Calculated properties

GGA-PBEsol run on tantalum carbide (space group P63mc), neutral vacant C site (VC) (site 1 of 2), supercell of 32 atoms, under tantalum-rich conditions finished: defect formation energy = 1.2 eV
GGA-PBE run on CrTiC2(11-20) (space group R-3m), 8.8 Å thick film (remark: doubtful) finished: calculated band-gap energy = 0.0 eV
GGA-PBE run on ordered FeSe0.5Te0.5(100) (space group Pmmn), 7.8 Å thick film finished: work function = 4.4 eV
DFT-LDA run on L12 Ni3Pd (space group Pm-3m) finished: net magnetization = 0.6 Bohr magnetons per atom [expt.: Ni0.75Pd0.25 (alloy, Fm-3m): saturation moment per atom 0.59 μB]
GGA-PBEsol run on O3-ScNaO2(11-20), 9.4 Å thick film finished: surface energy σ = 1.5 J/m²
PET-OMat-S (machine-learned potential) run on Co7Zr4Si6 (space group Im-3m), Cu substitutional on Co (CuCo) (6-fold site), 1 of 14 replaced finished: substitution energy E_sub = 1.0 eV
r²SCAN run on AlN, (110) film, about 11 Å thick, with In for the outermost Al finished: ionization energy = 4.6 eV
rigid-ion Morse (force field) run on magnesium metastannate (space group C2/m) finished: average volume per atom = 12 Å^3/atom
r²SCAN run on Ge2Bi2S5 (space group Cm) finished: average volume per atom = 25 Å^3/atom
SevenNet-0 (machine-learned potential) run on FeNbO4 (space group Cmmm) (remark: not the ground state) finished: average volume per atom = 12 Å^3/atom [expt.: FeNbO4 (P2/c): volume 10.82 Å³/atom (diffraction)]
PBE+D3(BJ) run on α-cristobalite silica(100) (space group P41212), 10.1 Å thick film finished: calculated band-gap energy = 2.4 eV [expt.: bulk SiO2 (phase not stated): band gap 8.6 eV]
GGA-PBE run on Ni2FeMn(110) (space group P4/mmm), 5.6 Å thick film finished: calculated band-gap energy = 0.0 eV